## SrPbSn2O6 [Pmm2]
MACE-MPA-0 (machine-learned potential) results
Voigt–Reuss–Hill shear modulus: 71.65 GPa
E$_{VRH}$: 179.0 GPa
Poisson's ratio (Hill): 0.249
aggregate compressional wave velocity V$_P$: 5.387 km/s
isotropic aggregate V$_S$: 3.113 km/s
Debye characteristic temperature from elastic data: 425.8 K

## monoclinic Ni$_2$PdCo [C2/m, no. 12], [100] axis strained uniaxially by -1%
EAM (force field) results
cell volume per atom: 12.1 Å3/atom

## GaAs, ε$_{biax}$ = +1% in the (001) plane
SevenNet-0 (machine-learned potential) results
cell volume per atom: 24.0 Å3/atom
measured: unstrained GaAs (F-43m): volume = 22.59 Å³/atom (diffraction)

## hexagonal WTaS$_4$ [P$\bar{6}$m2, no. 187], +2% (0001) biaxial strain, out-of-plane dimension fixed
PBE+D3(BJ) results
density of states within about 0.2 eV of the Fermi energy: 0.398 states/eV per atom
E$_{strain}$: 11.96 meV atom⁻¹
average in-plane normal stress (+ tensile, − compressive): 5.282 GPa

## monoclinic Al$_2$In$_2$N$_3$As [Cm, no. 8], [010] axis strained uniaxially by +1.2%
PET-OMAD-S (machine-learned potential) results
E$_{strain}$: 0.627 meV atom⁻¹
longitudinal stress in uniaxial tension (+) or compression (−): 0.985 GPa

## tetragonal BSnN$_2$Cl [I$\bar{4}$m2, no. 119]
DFT-PBEsol results
ε$_s$: 17.2

## trigonal ZrHfS$_4$ [P$\bar{3}$m1, no. 164], at 1 GPa
PBE+D3(BJ) results
remark: without LO-TO splitting
ω$_{max}$(Γ): 350 cm-1

## tetragonal SnPb$_3$SeTe$_3$ [P4/mmm, no. 123], [110] axis strained uniaxially by -1%
PET-OMAD-S (machine-learned potential) results
E$_{strain}$: 1.157 meV atom⁻¹
longitudinal stress in uniaxial tension (+) or compression (−): -1.199 GPa

## tetragonal SnSiGe$_2$ [P$\bar{4}$m2, no. 115], [001] axis strained uniaxially by +3.6%
DFT-PBE results
mean ε$_{trans}$: -0.902 %

## beta-tridymite SiO2 [P63/mmc], +0.75% shear strain between [0001] and [1-100]
DFT-PBE results
conduction-band effective mass: 0.59 m_0
measured: SiO2 (amorphous): electron mass = 0.5 m_e (film, tunnelling effective mass, thermally grown thin oxide, Fowler-Nordheim tunnelling)

## trigonal Al$_3$Ga$_2$InN$_6$ [P3m1, no. 156], ε$_{biax}$ = -0.8% in the (11$\bar{2}$0) plane
DFT-PBEsol results
cell volume per atom: 11.4 Å3/atom

## tetragonal AlGaPSb [I$\bar{4}$m2, no. 119]
DFT-r2SCAN results
conduction-band effective mass: 0.13 m_0

## half-Heusler PtHfGe
GW (G0W0@PBE) results
theoretical bandgap energy: 1.49 eV

## Mn3S4 [Fd-3m], +3.6% biaxial strain in the (111) plane
PW91 results
density of states within about 0.4 eV of the Fermi energy: 0.589 states/eV per atom
spin polarisation of the electronic states near the Fermi level: 63.39 %
largest single-site spin moment (m$_{max}$): 3.724 μB

## rhombohedral SbWAs$_3$ [R$\bar{3}$c, no. 167]
PET-MAD-S 1.6 (machine-learned potential) results
compression modulus: 90 GPa

## orthorhombic Ge$_3$Si$_3$N$_8$ [Imm2, no. 44], ε$_{biax}$ = -1.5% in the (001) plane
HSE06@PBE results
theoretical bandgap energy: 3.49 eV